First-principles data

orthorhombic AgCu3In2 [Amm2, no. 38] by GGA-PBEsol → DOS within ~0.2 eV of E_F 0.249 states/eV per atom
AgSn3 [Pm-3m], +3% shear strain between [001] and [110] by GGA-PBE (remark: doubtful) → DOS within ~0.2 eV of E_F 0.391 states/eV per atom, energy relative to the unstrained structure 1.023 meV/atom
rhombohedral InAlNSb [R3m, no. 160] by GGA-PBE → DOS within ~0.2 eV of E_F 0.243 states/eV per atom
rhombohedral YZn [R-3m, no. 166] by GGA-PBEsol → DOS within ~0.2 eV of E_F 1.176 states/eV per atom, mean Fermi velocity ⟨v_F⟩ 3.403 10⁵ m/s, shear modulus (VRH average) 23.93 GPa, VRH Young's modulus 62.63 GPa, E − E(CsCl-type) 245.4 meV/atom, Hill-averaged Poisson ratio 0.308
FeB-type TiSi [Pnma], +2.4% biaxial strain in the (100) plane, other dimensions held by GGA-PBE → DOS within ~0.2 eV of E_F 0.337 states/eV per atom, energy relative to the unstrained structure 16.48 meV/atom, avg. in-plane stress (+ = tension) 7.761 GPa
monoclinic InSbTe3 [Cm, no. 8], external pressure of 1 GPa by PBE+D3(BJ) → DOS within ~0.2 eV of E_F 0.291 states/eV per atom
orthorhombic In3AlN2Sb2 [Cmm2, no. 35], external pressure of 3 GPa by rev-vdW-DF2 → DOS within ~0.2 eV of E_F 0.263 states/eV per atom
Hf2ZrCN2 [Imm2] by GGA-PBE → DOS within ~0.2 eV of E_F 0.268 states/eV per atom, Drude plasma energy ħω_p averaged over directions 6.898 eV, orientation-averaged ρλ product 9.532 10⁻¹⁶ Ω m²
Fe2AsI, sheet by rSCAN → DOS within ~0.2 eV of E_F 0.517 states/eV per atom, spin polarization near the Fermi level -31.59 %, maximum site-projected spin moment 2.729 μ_B
hexagonal In2B2N3As [P-6m2, no. 187] by LDA+SOC → DOS within ~0.2 eV of E_F 0.276 states/eV per atom
AgY2Ge2 [P4/mbm], +1% biaxial strain in the (100) plane by GGA-PBE (remark: doubtful: the average over energy may be far from the value at the Fermi level itself, and can even change the other way) → DOS within ~0.2 eV of E_F 0.508 states/eV per atom
AuAg2 [I4/mmm] by GGA-PBE → DOS within ~0.2 eV of E_F 0.263 states/eV per atom, mean Fermi velocity ⟨v_F⟩ 12.35 10⁵ m/s
rock-salt InN [Fm-3m], +2.4% biaxial strain in the (001) plane by GGA-PBEsol (remark: doubtful) → DOS within ~0.2 eV of E_F 0.017 states/eV per atom
Co [Fm-3m] by r²SCAN → DOS within ~0.2 eV of E_F 0.646 states/eV per atom, mean Fermi velocity ⟨v_F⟩ 5.414 10⁵ m/s, spin polarization near the Fermi level -61.03 %, shear modulus (VRH average) 108.6 GPa, VRH Young's modulus 278.5 GPa, second-order elastic constant C11 287.9 GPa [observed: Young's modulus = 199.7 GPa (β (fcc), 298 K), C11 = 225 GPa (298 K); Co (P63/mmc): shear modulus = 76.5 GPa]
hexagonal HfSTe [P6_3mc, no. 186], lattice parameters set to MoSTe values by r²SCAN → DOS within ~0.2 eV of E_F 0.825 states/eV per atom
rhombohedral Sn2SiC [R3m, no. 160], external pressure of 2 GPa by r2SCAN+rVV10 → DOS within ~0.2 eV of E_F 0.392 states/eV per atom, mean Fermi velocity ⟨v_F⟩ 7.595 10⁵ m/s
tetragonal SnSb (tin antimonide) [P4/mmm, no. 123] by WC → DOS within ~0.2 eV of E_F 0.544 states/eV per atom
HfZr3Si4 [Pmm2], on the lattice of HfTi3Si4 by DFT-LDA → DOS within ~0.2 eV of E_F 0.397 states/eV per atom
NbSSe, atomically thin sheet, in-plane ε_xx = ε_yy = +3% by GGA-PBE → DOS within ~0.2 eV of E_F 1.035 states/eV per atom, energy relative to the unstrained structure 23.48 meV/atom, average in-plane stress (tensile positive) 3.446 N/m
cubic Ta4GeC3 [P-43m, no. 215], uniaxial [001] strain of +1.5% by r²SCAN → DOS within ~0.2 eV of E_F 0.339 states/eV per atom, energy relative to the unstrained structure 1.857 meV/atom, axial stress under uniaxial loading (tensile positive) 2.500 GPa
Sr2FeTaO6 [P4/mmm], +1.6% uniaxial strain along [100] by DFT-LDA → DOS within ~0.2 eV of E_F 0.277 states/eV per atom, spin polarization near the Fermi level -42.18 %, maximum site-projected spin moment 3.162 μ_B
orthorhombic HfZrTi2Si4 [Pmmm, no. 47] by GGA-PBEsol → DOS within ~0.2 eV of E_F 0.506 states/eV per atom
rhombohedral Ni2Bi2S3Se3 [R3, no. 146] by DFT-LDA → DOS within ~0.2 eV of E_F 0.651 states/eV per atom
CoNiO4 [R-3m], -3% uniaxial strain along [11-20] by PBE+D3(BJ) → DOS within ~0.2 eV of E_F 0.386 states/eV per atom, spin polarization near the Fermi level -74.94 %, maximum site-projected spin moment 0.747 μ_B, energy relative to the unstrained structure 8.316 meV/atom, axial stress under uniaxial loading (tensile positive) -8.524 GPa
monoclinic CoNiGeSi [P2_1, no. 4], +1% biaxial strain parallel to (001) by revPBE → DOS within ~0.2 eV of E_F 0.495 states/eV per atom
AlCo [P4/nmm] by RPBE → DOS within ~0.2 eV of E_F 0.756 states/eV per atom, mean Fermi velocity ⟨v_F⟩ 3.087 10⁵ m/s, spin polarization near the Fermi level -36.10 %, maximum site-projected spin moment 1.178 μ_B
C40 niobium disilicide [P6_222, no. 180] by r²SCAN → DOS within ~0.2 eV of E_F 0.337 states/eV per atom
rhombohedral Ga4PbSi [R3m, no. 160], uniaxial [0001] strain of -2% by TPSS → DOS within ~0.2 eV of E_F 0.414 states/eV per atom
monoclinic TaWMo6 [Pm, no. 6], +1% biaxial strain parallel to (001) by TPSS → DOS within ~0.2 eV of E_F 0.539 states/eV per atom
hexagonal NbMoS4 [P-6m2, no. 187], +3% biaxial strain parallel to (0001) by GGA-PBE → DOS within ~0.2 eV of E_F 0.464 states/eV per atom
hexagonal YCo3B2 [P6/mmm, no. 191], +3% biaxial strain parallel to (0001) by DFT-LDA → DOS within ~0.2 eV of E_F 0.568 states/eV per atom
tetragonal Ag2CuAl2 [I4/mmm, no. 139], lattice parameters set to Co2CuAl2 values by GGA-PBE → DOS within ~0.2 eV of E_F 0.199 states/eV per atom